Computed values

Task: estimate the r2SCAN+U result for kotoite-type cobalt orthoborate.
Answer: formation energy -1.92 eV per atom

Task: estimate the r2SCAN result for intermetallic Fe<sub>4</sub>Pt (I4/m, No. 87).
Answer: volume 12.6 Å³ per atom

Q: What does r2SCAN+rVV10 give for Br<sub>2</sub>H<sub>2</sub>Pb<sub>3</sub>S<sub>3</sub> (Cm, No. 8)?
A: The formation energy is -0.60 eV per atom.

Task: estimate the PBE result for nickel monoboride (NiB) (I4<sub>1</sub>/amd, No. 141).
Answer: shear modulus 103.2 GPa and Young's modulus 273 GPa

Task: estimate the r2SCANh result for sodium cadmium sulfide (Na<sub>2</sub>Cd<sub>4</sub>S<sub>5</sub>) (R3m, No. 160).
Answer: calculated band gap 2.16 eV

Q: What does PBE give for europium copper sulfide (Eu<sub>2</sub>CuS<sub>3</sub>) (Cmcm, No. 63)?
A: The largest atomic moment is 6.58 μB, the magnetisation is 1.14 T, the size of the spin polarisation at Fermi level is 100 % and the lead of parallel spins over the best other order is 22 meV per magnetic atom.

Task: estimate the r2SCAN result for Ba2SiO4 (P-3m1).
Answer: volume 17.1 Å³ per atom
Measurements on Ba2SiO4 (Pnma) find a volume of 15.84 Å³/atom (diffraction).

Q: What does PBE give for nickel cobalt sulfide (Ni<sub>5</sub>Co<sub>4</sub>S<sub>8</sub>) (F-43m, No. 216)?
A: The density is 5.26 g/cm³, the energy above competing phases is 21 meV/atom, the cohesive energy is 4.44 eV/atom and the states at Fermi level is 0.77 per eV per atom.

Q: What does PBEsol give for Lu4Hf3N4S6 (Pm)?
A: The volume is 17.6 Å³ per atom.

Task: estimate the HSE06 result for CuGe<sub>2</sub>H<sub>4</sub>Mn<sub>2</sub>O<sub>10</sub> (P2<sub>1</sub>/c, No. 14).
Answer: calculated band gap 3.18 eV

Task: estimate the r2SCAN+rVV10 result for Tl2HgSe4 (Cmc21).
Answer: shear modulus 12.8 GPa and Young's modulus 33.8 GPa

Q: What does r2SCAN+rVV10 give for vacancy-ordered double perovskite potassium hexachlorotitanate (Fm-3m, No. 225)?
A: The formation energy is -2.15 eV per atom.
Experiment gives K2TiCl6 (Fm-3m) a formation enthalpy of -1761 kJ/mol (powder, 298.15 K, National Bureau of Standards evaluation of thermochemical measurements).

Task: estimate the r2SCAN result for Nb5Rh3C (P63/mcm).
Answer: volume 15.3 Å³ per atom

Q: What does r2SCAN give for nickel beryllium boride (Ni<sub>5</sub>Be<sub>4</sub>B) (P4/m, No. 83)?
A: The net magnetic moment is 0.10 μB per atom.

Task: estimate the r2SCAN+U result for Co2(SO4)2(OH)·H2O (P1) (remark: the magnetic order is undecided).
Answer: net magnetic moment 0.06 μB per atom

Q: What does r2SCAN give for LiNb4S8 (R3m)?
A: The rise of pressure for each kelvin at fixed volume and 300 K by r2SCAN is 1.32 MPa/K.